Simulation summary

F4Ga2V (I4/mmm) / hybrid DFT (HSE06) / largest atomic spin magnetic moment 1.920 μ_B
La2Mn2O3S2 (I4/mmm) / TASK / largest atomic spin magnetic moment 4.487 μ_B
Cl6Na2Ru (R-3) / HISS / largest atomic spin magnetic moment 1.694 μ_B
Ba2InO6Ru (Fm-3m), +0.5% (111) biaxial strain / hybrid DFT (HSE06) (remark: not the ground state) / largest atomic spin magnetic moment 1.831 μ_B / total energy per atom referenced to zero strain 0.631 meV per atom / average in-plane stress (σxx + σyy)/2 (tensile > 0) 1.464 GPa
As2CuMn2O8 (P-1) / rev-vdW-DF2+U / largest atomic spin magnetic moment 4.613 μ_B
Lu3MoO6 (R-3), with the lattice vectors of Y3MoO6 / DFT (r2SCAN) / largest atomic spin magnetic moment 2.483 μ_B
LiFeO3 (R-3) / PBEsol+SOC / largest atomic spin magnetic moment 2.095 μ_B / maximum absolute m_orb over all atomic sites 0.002 μ_B
F5Mo (C2/c) / r2SCAN+rVV10 / largest atomic spin magnetic moment 0.576 μ_B
CuO2SSi (Pmc21), P = 1 GPa / r2SCAN+rVV10 (remark: doubtful: the k-mesh, or the interpolation on it, may be too coarse) / largest atomic spin magnetic moment 0.258 μ_B
Tl2VF6 (Fm-3m), +1.6% uniaxial strain along [111] / PBEsol+SOC / largest atomic spin magnetic moment 0.962 μ_B / maximum absolute m_orb over all atomic sites 0.068 μ_B
BaIrO6Pd (P312), -2.4% (0001) biaxial strain / hybrid DFT (HSE06) / largest atomic spin magnetic moment 1.325 μ_B / total energy per atom referenced to zero strain 12.15 meV per atom / average in-plane stress (σxx + σyy)/2 (tensile > 0) -5.457 GPa
F6MoSr (P312) / PBEsol+SOC / largest atomic spin magnetic moment 1.663 μ_B / maximum absolute m_orb over all atomic sites 0.492 μ_B
F6MnPt (R-3) / LDA+U / largest atomic spin magnetic moment 4.588 μ_B
F6NiSn (R-3) / PBEsol+U / largest atomic spin magnetic moment 1.798 μ_B
Na2LiFe3O6 (C2/m) / DFT (r2SCAN) / largest atomic spin magnetic moment 4.062 μ_B
Br5ClRb2V2 (Amm2) / HSE03 (remark: not the ground state) / largest atomic spin magnetic moment 2.640 μ_B / enthalpy of mixing ΔH_mix from the P63/mmc end members RbVBr3 and RbVCl3 1.655 meV per atom
HoCo3B2 (P6/mmm), +1.5% uniaxial strain along [11-20] / PBEsol+SOC / largest atomic spin magnetic moment 3.567 μ_B [lab value: unstrained HoCo3B2 (phase not stated): ordered moment = 5.08 μB (for Ho, 4.5 K, neutron diffraction)]
Cl4MoOTl (C2), +0.75% (100) biaxial strain / hybrid DFT (HSE06) / largest atomic spin magnetic moment 0.862 μ_B
Ba2Cr2F2OSe2 (I4/mmm) / DFT (r2SCAN) (remark: not the ground state; doubtful) / largest atomic spin magnetic moment 3.371 μ_B
Sr2MnO2F2 (I4/mmm), on the lattice of Sr2CuO2F2 / hybrid DFT (HSE06) (remark: doubtful: the cells may be in different spin or electronic states, so their differences needn't come from the stated change) / largest atomic spin magnetic moment 4.073 μ_B
CaO4Ru (I41/a), -0.5% (001) biaxial strain / optB88-vdW / largest atomic spin magnetic moment 0.966 μ_B
NiAgC4N4 (Cmcm) / rev-vdW-DF2+U / largest atomic spin magnetic moment 0.516 μ_B
AgCrSe4 (P2/m) / hybrid DFT (HSE06) / largest atomic spin magnetic moment 3.102 μ_B
FeLiO6Pb2 (R3) / hybrid DFT (HSE06) / largest atomic spin magnetic moment 4.126 μ_B
F6MnTi (Fm-3m) / DD-RSH-CAM / largest atomic spin magnetic moment 4.568 μ_B
FeTaO4 (I-4m2), -3.6% biaxial strain in the (001) plane / PBEsol+SOC / largest atomic spin magnetic moment 3.685 μ_B / maximum absolute m_orb over all atomic sites 0.024 μ_B [lab value: unstrained FeTaO4 (P42/mnm): ordered moment = 2.96 μB (for Fe, 77 K)]
GeTi (Imm2), with the lattice vectors of SnGe / HSEsol / largest atomic spin magnetic moment 1.392 μ_B
Ba2LaO6Ru (R-3), +1.5% (0001) biaxial strain / r2SCAN+rVV10 (remark: not the ground state) / largest atomic spin magnetic moment 2.089 μ_B [lab value: unstrained Ba2LaO6Ru (P-1): ordered moment = 1.96 μB (powder, for Ru, neutron diffraction)]
CrCuO2 (Cmcm), +3% [100] uniaxial strain / optPBE-vdW / largest atomic spin magnetic moment 2.750 μ_B / total energy per atom referenced to zero strain 5.724 meV per atom / uniaxial stress (+ tensile, − compressive) 5.711 GPa [lab value: unstrained CrCuO2 (R-3m): ordered moment = 2.8 μB (single crystal, for Cr, 5 K, neutron diffraction)]
La2Mn2O3Te2 (I4/mmm), -1.6% (100) biaxial strain / DFT (PBEsol) (remark: doubtful: the result may have an error that comes from the set-up or the analysis) / largest atomic spin magnetic moment 3.707 μ_B
CaF6InV (P312), -1.5% [0001] uniaxial strain / hybrid DFT (HSE06) / largest atomic spin magnetic moment 1.662 μ_B / total energy per atom referenced to zero strain 0.268 meV per atom / uniaxial stress (+ tensile, − compressive) -0.310 GPa
FMnSe (P3m1), +2.25% shear, axes [11-20] and [1-100] / HSEsol / largest atomic spin magnetic moment 4.148 μ_B